DFT results

Crystal & Symmetry & Case & Method & Remark & Result & observed \\
\hline
VHfSSe₃ & P3m1, trigonal & moments aligned ferromagnetically & r2SCAN & doubtful: it includes the strain energy of another functional's geometry & E_form -1.21 eV atom⁻¹ & - \\
cubic LaAlO₃ & - & uniaxial [110] strain of +2% & PBE & - & density ρ 6.336 g/cm^3; mean nearest-neighbor separation 2.065 Å; shortest center-to-vertex distance in the La coordination polyhedron 2.692 Å; longest center-to-vertex distance in the La coordination polyhedron 2.750 Å; mean transverse normal strain -0.413 % & unstrained LaAlO3 (rhombohedral perovskite, R-3c): density 6.51 g/cm³ \\
InSn & C2/m, monoclinic & - & PBE & - & E_form 0.05 eV atom⁻¹ & - \\
TiSi₃O₈ & P3m1, trigonal & - & PBEsol & - & directional harmonic mean hole mass ⟨1/mh*⟩⁻¹ 1.479 m₀ & - \\
EuSmB4C8 & P4/mmm & - & PBE+U & - & E_form 0.96 eV atom⁻¹ & - \\
V₂O₅ & C2/m, monoclinic & constrained to the Nb₂O₅ lattice & PBEsol & doubtful & conduction-band effective mass 1.64 m₀ & - \\
ordered Sc₀.₅Al₀.₅N & R3̄m, rhombohedral & (101̄0)-plane biaxial strain: -0.5% & MACE-MPA-0 (machine-learned potential) & - & volume per atom 9.9 Å^3/atom & - \\
pyrite-type PtSb₂ & - & - & PBEsol & - & bulk modulus K 121 GPa & - \\
4H-SiC & P63mc & started as P63mc (form 2) & GFN1-xTB (tight binding) & - & energy relative to the P3m1 phase 9.04 meV per atom & - \\
ZrO₂ & Pa3̄, cubic & under 8 GPa pressure & HSE06@PBE & - & theoretical lowest direct bandgap 6.096 eV & ZrO2 (monoclinic, P21/c) at ambient pressure: smallest direct gap 5.3 eV (electron energy loss spectroscopy) \\
Ru₂PdPtSi₂ & P6̄m2, hexagonal & - & MACE-MPA-0 (machine-learned potential) & - & elastic constant C11 263.4 GPa; elastic constant C12 375.6 GPa; elastic constant C13 190.8 GPa; elastic constant C33 369.8 GPa; elastic constant C44 79.85 GPa & - \\
Ti₂Si₃C₅ & P3m1, trigonal & - & PBEsol & doubtful & directional harmonic mean hole mass ⟨1/mh*⟩⁻¹ 0.731 m₀ & - \\
ordered ZnS₀.₅Se₀.₅ & P3m1, trigonal & - & PBE & - & volume per atom 21.8 Å^3/atom & - \\
Pt & Fm-3m & - & PET-OMat-S (machine-learned potential) & - & volume per atom 15.6 Å^3/atom & volume 15.09 Å³/atom (diffraction) \\
TaSi₃C₂Ge₂ & Cm, monoclinic & - & GFN1-xTB (tight binding) & doubtful: it relaxed to a cell whose proportions differ from the given one's by over 8% & bulk modulus K 109 GPa & - \\
HfMoN₂ & P3̄m1, trigonal & - & PBEsol & - & frequency of the lowest Γ-point optical mode (negative values denote imaginary frequencies) 157.1 1/cm & - \\
ZrAgZnC2 & I-4m2 & at 6 GPa & PBE & - & electronic density of states near the Fermi level (within about 0.2 eV) 0.427 states/eV per atom & - \\
Sr3HfTi2O9 & P4/mmm & -1% biaxial strain in the (100) plane & PBEsol & doubtful & directional harmonic mean hole mass ⟨1/mh*⟩⁻¹ 1.207 m₀ & - \\
Co₂FeCd & Fm3̄m, cubic & - & SevenNet-0 (machine-learned potential) & - & Hill shear modulus 40.89 GPa; Young's modulus E in the Hill approximation 113.8 GPa; elastic constant C11 204.2 GPa; elastic constant C12 158.8 GPa; elastic constant C44 60.66 GPa; Poisson's ratio from the Hill-averaged bulk and shear moduli 0.391 & - \\
ordered AlP₀.₅As₀.₅ & R3m, rhombohedral & (0001)-plane biaxial strain: -2% & PBE & - & volume per atom 21.5 Å^3/atom & - \\
Si₄GeC₃ & P4̄3m, cubic & - & PBEsol & - & volume per atom 12.6 Å^3/atom & - \\
Nb5Te4 & I4/m & on the lattice of Nb5Se4 & r2SCAN & - & theoretical VBM–CBM gap 0.00 eV & - \\
CdZn3O4 & Cm & +3.6% biaxial strain in the (001) plane & PBEsol & - & lattice parameter along the a axis 12.60 Å; b 3.421 Å; c lattice constant 5.611 Å; density ρ 5.915 g/cm^3; mean nearest-neighbor separation 2.010 Å; shortest center-to-vertex distance in the Zn coordination polyhedron 1.971 Å & - \\
L12 Cu₃Al & - & - & PBE & - & volume per atom 12.6 Å^3/atom & - \\
MnZn & Pm-3m & - & PBEsol & - & electronic density of states near the Fermi level (within about 0.2 eV) 0.511 states/eV per atom; avg. Fermi velocity vF 3.078 10⁵ m/s; near-EF spin polarization -49.77 %; maximum spin magnetic moment on a single atom 2.798 μ_B & Mn0.50Zn0.50 (alloy, β1, CsCl type, Pm-3m): ordered moment 3.4 μB (for Mn, canted, total Mn moment, neutron diffraction) \\
gray Se & - & +2% axial strain along [112̄0] at fixed cross-section & LDA & doubtful: it relaxed to a cell whose proportions differ from the given one's by over 8% & theoretical VBM–CBM gap 0.25 eV & unstrained Se (P3121): band gap 1.85 eV (300 K) \\
InGa3N4 & P-4m2 & - & GFN1-xTB (tight binding) & - & frequency of the lowest Γ-point optical mode (negative values denote imaginary frequencies) 79.56 1/cm & - \\
ordered Ge₀.₆₂₅Si₀.₃₇₅ & P3m1, trigonal & uniaxial [112̄0] strain of -0.8% & GFN1-xTB (tight binding) & - & strain energy 0.525 meV per atom; uniaxial stress (tension positive) -0.873 GPa & - \\
LaTiAl₄ & P6/mmm, hexagonal & uniaxial [112̄0] strain of +1.5% & PBEsol & without LO-TO splitting & highest phonon wavenumber at q = 0 (without LO–TO splitting) 370 1/cm & - \\
AlB₅N₅P & P3m1, trigonal & under 6 GPa pressure & GFN1-xTB (tight binding) & doubtful: it relaxed to a cell whose proportions differ from the given one's by over 8% & volume per atom 9.0 Å^3/atom & - \\
MnFe₄Ni₁₁ & Cm, monoclinic & (010)-plane biaxial strain: +2.4% & r2SCAN & - & magnetic moment 1.46 Bohr magnetons per atom & - \\
RbScHf₂O₆ & Amm2, orthorhombic & - & LAK & - & theoretical lowest direct bandgap 4.252 eV & - \\